DFT results

According to DFT (PBEsol), FeNi3 (space group I4/mmm) (on the lattice of Ni3Sn) has a compression modulus of 93 GPa.
At the TPSS level, caesium hexafluoroosmate(V) (space group R-3m) shows a largest local magnetic moment (spin contribution) of 1.408 μ_B.
According to PET-OMat-S (machine-learned potential), W2TiCr2N5 (space group P3m1) (+2% biaxial strain in the (0001) plane) has a V/N of 9.9 Å³ per atom.
According to optB88-vdW, Pb3InPd2 (space group Fmm2) has a D(E) averaged from about 0.2 eV below to about 0.2 eV above EF of 0.400 states/eV per atom.
At the DFT (r2SCAN) level, Cd3Zn2Te5 (space group Cm) shows a lattice constant a of 14.97 Å, a length of lattice vector b of 4.495 Å, a length of lattice vector c of 11.05 Å, a mass density of 5.668 g/cc, an average nearest-neighbor distance ⟨dNN⟩ of 2.705 Å and a conventional unit-cell parameter β of 119.4 degrees.
At the DFT (r2SCAN) level, FeCaSb2O6 (space group R3) (on the lattice of CaFeBi2O6) shows an average nearest-neighbor distance ⟨dNN⟩ of 2.095 Å and a mean bond length between the Sb site and its 6 nearest neighbours of 2.173 Å.
At the GFN1-xTB (tight binding) level, Ge7Si4C3 (space group R3m) (+2.4% biaxial strain in the (0001) plane) shows a D(E) averaged from about 0.4 eV below to about 0.4 eV above EF of 0.124 states/eV per atom.
At the RPA@r²SCAN level, TaScN2O (space group P4mm) shows a formation energy of -1.79 eV/atom.
According to hybrid DFT (HSE06), CoCdO2 (space group P4/nmm) (remark: not the ground state) has a net spin moment of 0.75 μ_B/atom.
According to DFT (r2SCAN), B2Al2P3Sb (space group Cm) has a formation energy of -0.25 eV/atom.
According to DFT (r2SCAN), NbBi2KO6 (space group C2/m) has a reciprocal of the direction-averaged inverse hole effective mass of 2.083 m0.
According to SevenNet-0+D3(BJ) (machine-learned potential), Ga4Al3As7 (space group C2) (C2 order with 62% unlike pairs) has a V/N of 22.8 Å³ per atom.
According to PET-MAD-S 1.6 (machine-learned potential), Cr5B3 (space group I4/mcm) (+0.75% biaxial strain in the (001) plane) has a strain-induced change in total energy of 1.607 meV/atom and a half-trace of the in-plane stress tensor (compression negative) of 3.768 GPa.
According to LAK, Ca2SrN2 (space group P-3m1) has a V/N of 18.9 Å³ per atom.
At the DFT (PBEsol) level, CaAg2S2 (space group I41/amd) shows a V/N of 20.8 Å³ per atom.
At the DFT (PBEsol) level, Ru5Nb4Ta (space group P2/m) shows a V/N of 15.5 Å³ per atom.
At the DFT (PBEsol) level, BaSr3O3 (space group Imm2) (+1% biaxial strain in the (001) plane, other dimensions held) shows a strain-induced change in total energy of 1.182 meV/atom and a half-trace of the in-plane stress tensor (compression negative) of 0.836 GPa.
At the DFT (PBEsol) level, Sr2TeSeV4O16 (space group C2/m) shows a computed minimum direct band gap of 1.704 eV.
At the hybrid DFT (HSE06) level, HgAg2SiSeTe3 (space group Cm) shows a V/N of 30.3 Å³ per atom.
According to DFT (r2SCAN), brookite (titanium(IV) oxide) (-0.75% biaxial strain in the (001) plane) has a reciprocal of the direction-averaged inverse hole effective mass of 1.475 m0, a strain-induced change in total energy of 1.463 meV/atom and a half-trace of the in-plane stress tensor (compression negative) of -2.518 GPa. Experiment gives unstrained TiO2 (anatase, I41/amd) a hole mass of 0.8 m_e (298 K).
According to MGGAC, germanium oxide (space group P21/c) (on the lattice of TiO2) has a computed Eg of 2.36 eV. In experiments on unstrained GeO2 (rutile, P42/mnm), the band gap is 4.68 eV.
According to rev-vdW-DF2, β-vanadia (-1% biaxial strain in the (001) plane) has a V/N of 11.4 Å³ per atom. In the lab, unstrained V2O5 (Pmmn) shows a volume of 12.65 Å³/atom (diffraction).
At the DFT (PBEsol) level, Sr2RuFeO6 (space group C2/m) (+1% uniaxial strain along [100], other dimensions held) (remark: doubtful) shows a σ_uniaxial (tensile > 0) of 2.238 GPa.
At the PET-OMat-S (machine-learned potential) level, Al3GaPd4La2 (space group P-4m2) shows a formation energy of -0.85 eV/atom.